* NiSi (space group Pmmn), +1.2% uniaxial strain along [010]: PET-OMat-S (machine-learned potential) (remark: without LO-TO splitting) ω_max(Γ) 420 1/cm [experimental value: NiSi (Pnma): highest zone-centre phonon = 398 cm⁻¹ (film, Raman scattering at room temperature)]
* FeCl2 (space group Fm-3m): LDA (VWN) (remark: not the ground state) average Fermi velocity 0.511 10⁵ m/s, spin polarization P close to the Fermi level -100 %, maximum local spin moment 3.489 μB [experimental value: FeCl2 (hexagonal, R-3m): ordered moment = 4.4 μB (for Fe, neutron diffraction)]
* ordered Si0.5Ge0.5 (space group I-4m2): DFT (r2SCAN) lowest optical phonon frequency at Γ (imaginary shown as negative) 90.94 1/cm
* AlMn3B6O15 (space group R3): PBE+U E_form -2.64 eV/atom
* VPt3 (space group Pm-3m): DFT-LDA E_form -0.44 eV/atom [experimental value: VPt3 (I4/mmm): formation enthalpy = -110 kJ/mol (direct synthesis calorimetry at 1473 K)]
* Al3Ga3N5P (space group P3m1): hybrid DFT (HSE06) calculated VBM–CBM gap 0.00 eV
* MoNbSSe3 (space group P3m1): rev-vdW-DF2 E_form -0.84 eV/atom
* ordered Cd0.25Zn0.75Ni2O4 (space group P-4m2): PBE+U unit cell dimension a 5.955 Å, cell length c 8.389 Å
* Ga2InLuO6 (space group Cm): DFT (PBEsol) density ρ 7.187 g/cm³, mean nearest-neighbour distance 1.962 Å, unit cell dimension a 12.47 Å, b lattice parameter 3.185 Å, cell length c 6.369 Å, angle between the a and c axes of the conventional cell 106.3 °
* AlAgO2 (space group R3m), at 3 gigapascals: RPBE+D3+SOC me* 0.33 mₑ
* GeBi2I2 (space group R-3m): PBE+D3(BJ) volume per atom 33.5 Å³ per atom
* Ga2AgS4 (space group I4/mmm): DFT (PBE) volume per atom 22.5 Å³ per atom
* Al2AsN (space group P-4m2): DFT (PBE) electronic density of states near the Fermi level (within about 0.2 eV) 0.227 states/eV per atom, average Fermi velocity 4.756 10⁵ m/s
* YRbS2 (space group R-3m), under biaxial strain of +2% in the (11-20) plane, other dimensions fixed: DFT (PBE) lowest optical phonon frequency at Γ (imaginary shown as negative) 63.15 1/cm
* Nb5HfN6 (space group P-6m2), +1.2% [11-20] uniaxial strain: DFT-LDA electronic density of states near the Fermi level (within about 0.4 eV) 0.249 states/eV per atom
* SnZnO3 (space group R32), fixed CdSnO3 cell: DFT (PBE) calculated VBM–CBM gap 0.56 eV [experimental value: SnZnO3 (phase not stated): band gap = 3.5 eV (1e+20 carriers per cm³)]